According to DFT (LDA), Ga$_2$AlPTe$_3$ (Cm) has a ΔE$_f$ of -0.35 eV/atom.
According to hybrid DFT (HSE06), BaIn$_2$Te$_4$ (I422) has a ΔE$_f$ of -0.94 eV/atom.
According to SCAN, Cu$_2$In$_2$STe$_2$Se (P1) (remark: doubtful: it includes the strain energy of another functional's geometry) has a ΔE$_f$ of -0.42 eV/atom.
According to DFT (r2SCAN), ScZnGaSi (Pmmm) has a ΔE$_f$ of -0.41 eV/atom.
According to SCAN, Bi$_2$O$_2$Se (I4/mmm) has a ΔE$_f$ of -0.93 eV/atom. In the lab, it shows a formation enthalpy of -438 kJ/mol, or -0.907 eV per atom (give or take 0.035, at 298 K, from decomposition pressures).
At the DFT-PBEsol level, CsK$_4$CuO$_2$S (P4/mmm) shows a ΔE$_f$ of -1.07 eV/atom.
According to BEEF-vdW, HfSnPtSe$_5$S (P1) has a ΔE$_f$ of -0.64 eV/atom.
At the DFT (r2SCAN) level, TiMoCN (P$\bar{6}$) shows a ΔE$_f$ of -0.60 eV/atom.
According to rVV10, Bi$_3$AsTe$_6$ (R3m) has a ΔE$_f$ of -0.16 eV/atom.
According to MACE-MPA-0 (machine-learned potential), MgCd$_2$ZnO$_4$ (Imma) has a ΔE$_f$ of -1.60 eV/atom.
According to DFT (r2SCAN), SrSnTe$_2$ (R$\bar{3}$m) has a ΔE$_f$ of -1.10 eV/atom.
According to MACE-MPA-0 (machine-learned potential), ZnSiPAs (Cc) has a ΔE$_f$ of -0.27 eV/atom.
According to DFT (r2SCAN), NbRuAl2 (P4/mmm) has a ΔE$_f$ of -0.57 eV/atom.
According to SevenNet-l3i5 (machine-learned potential), W4CuAl3 (P3m1) has a ΔE$_f$ of 0.13 eV/atom.
According to DFT (r2SCAN), Y$_3$Zn$_2$ (Cmmm) has a ΔE$_f$ of -0.26 eV/atom.
At the r²SCAN+D3(BJ) level, W$_2$S$_3$Te (Pm) shows a ΔE$_f$ of -0.74 eV/atom.
At the SOGGA level, Ca$_4$TeO$_3$ (Pm$\bar{3}$m) shows a ΔE$_f$ of -1.96 eV/atom.
At the DFT (r2SCAN) level, Al$_3$BiSb$_2$O$_6$ (C2/m) shows a ΔE$_f$ of -2.05 eV/atom.
According to optB88-vdW, LaYPt$_2$ (Amm2) has a ΔE$_f$ of -1.25 eV/atom.
At the r²SCAN+D4 level, In$_5$As$_3$S$_3$ (Pmm2) shows a ΔE$_f$ of -0.54 eV/atom.
According to hybrid DFT (HSE06), tetragonal TaMoRu4Pt2 (I4/mmm) has a ΔE$_f$ of -0.42 eV/atom.
According to DFT-PBEsol, In3GaAs3Sb (Pmm2) has a ΔE$_f$ of -0.16 eV/atom.
According to vdW-DF2, CoNi$_8$ (I4/mmm) has a ΔE$_f$ of 0.00 eV/atom.
At the PET-OMAD-S (machine-learned potential) level, SnPb4Se2Te3 (R3m) shows a ΔE$_f$ of -0.41 eV/atom.